{"compound": "matlockite-type BiOI", "method": "BEEF-vdW", "energy of formation [eV/atom]": -0.97}
{"compound": "γ-InSe", "method": "LAK", "volume [Å³/atom]": 32.0}
{"compound": "Tl3AsSe3", "space_group": "R3m", "method": "rev-vdW-DF2", "isotropic shear modulus [GPa]": 6.66, "isotropic Young's modulus [GPa]": 18.1, "isotropic Poisson's ratio": 0.362, "elastic constant C11 [GPa]": 29.6, "elastic constant C12 [GPa]": 16.4, "elastic constant C13 [GPa]": 18.5, "measured": "C11 33.9 GPa (acoustic velocity)"}
{"compound": "LiBaF3", "space_group": "Pm-3m", "method": "DFT (PBE)", "volume [Å³/atom]": 13.1}